First-principles data

Task: estimate the DFT-PBE result for a neutral Si monovacancy (next to 3 Ge and 1 Si) in ordered Ge0.25Si0.75 (R3m, no. 160) (under +1% of biaxial strain in the (0001) plane ({111} on the underlying cubic axes), 52-atom cell).
Answer: largest spin moment on one atom 0.000 μB

Experimentally, MnInO3 (P63cm) has an ordered moment of 3.25 μB (for Mn, at 1.5 K, by neutron diffraction, on a powder).
Q: What does DFT-HSE06 give for MnInO3 (P63/mmc, no. 194) (remark: not the ground state)?
A: The largest spin moment on one atom is 3.309 μB.

Q: What does PW91 give for vanadium replacing Zr (site 1 of 2) in a sheet of ordered ZrNCl0.5Br0.5 (1 in 8)?
A: The largest spin moment on one atom is 0.797 μB.

When NiCsCl3 (P63/mmc) is measured, the ordered moment is 1 μB (hexagonal, for Ni, 1.6 K).
Q: What does DFT-r2SCAN give for NiCsCl3 (P63/mmc, no. 194)?
A: The largest spin moment on one atom is 1.601 μB.

Q: What does r2SCAN+rVV10 give for a free-standing 2D crystal of V2F3Br3?
A: The largest spin moment on one atom is 1.645 μB.

Task: estimate the DFT-r2SCAN result for N substituting for O (site 3 of 3) in Ge3SiO8 (Cmmm) (1 in 16) (remark: doubtful).
Answer: largest spin moment on one atom 0.619 μB

When TiMnO3 (R3c) is measured, the ordered moment is 3.9 μB (for Mn, at 2 K, by neutron diffraction).
Task: estimate the DFT-r2SCAN result for LiNbO3-type TiMnO3 (remark: not the ground state).
Answer: largest spin moment on one atom 4.097 μB

Task: estimate the DFT-PBE result for TmNaO2 (I41/amd, no. 141).
Answer: largest spin moment on one atom 1.822 μB

Q: What does DFT (LDA) give for a neutral Ge monovacancy (site 7 of 8) in Ge2Si (P3m1, no. 156) (48-atom cell)?
A: The largest spin moment on one atom is 0.000 μB.

Q: What does HSEsol give for a free-standing 2D crystal of CdI2-type MnI2 (3 layers) (remark: not the ground state)?
A: The largest spin moment on one atom is 4.518 μB.

Task: estimate the DFT-PBEsol result for the (11-20) surface of MnHgSeTe (P3m1) (8.8 Å film) (remark: not the ground state).
Answer: largest spin moment on one atom 4.164 μB

Q: What does DFT-PBEsol give for Sn replacing Sb in schafarzikite-type ZnSb2O4 (1 in 8)?
A: The largest spin moment on one atom is 0.276 μB.